Benchmark for NaCuHfSe3 (Pnma)

### Volume
| source | value | notes |
|---|---|---|
| PET-OMat-S (machine-learned potential) | 22.63 Å³/atom | calculated |
| r2SCAN meta-GGA | 22.26 Å³/atom | calculated |
| DFT (PBEsol) | 21.6 Å³/atom | calculated |
| r2SCAN+rVV10 | 21.68 Å³/atom | calculated |
| lab | 22.00 Å³/atom | diffraction |